Formula & Space group & measured & Theory & Result \\
\hline
sodium orthotantalate & No. 91 & - & r2SCAN & computed direct gap E$_{g}$^dir 5.19 eV \\
NaNbN$_{2}$ & No. 122 & - & HSE06 & computed direct gap E$_{g}$^dir 3.58 eV; computed E$_{g}$^SOC 3.42 eV \\
Ba2RuO3 & Immm & - & r2SCAN & computed direct gap E$_{g}$^dir 0.43 eV \\
Li5Zn2N3 & R-3m & - & r²SCANh & computed direct gap E$_{g}$^dir 1.87 eV; ρ 3.49 g/cm³; energy relative to competing phases 19 meV per atom \\
lithium nitridoferrate(III) & No. 72 & - & r2SCAN & computed direct gap E$_{g}$^dir 1.81 eV \\
K2Li4SrGe24P24 & P4/m & - & HSE06 & computed direct gap E$_{g}$^dir 1.92 eV \\
orthorhombic germanium(II) sulfide & No. 62 & smallest direct gap 1.6 eV (single crystal, room-temperature absorption), band gap 1.8 eV (300 K) & HSE06 & computed direct gap E$_{g}$^dir 1.67 eV; computed E$_{g}$^SOC 1.33 eV \\
Ag$_{2}$ZnSiSe$_{4}$ & No. 7 & - & HSE06 & computed direct gap E$_{g}$^dir 2.12 eV \\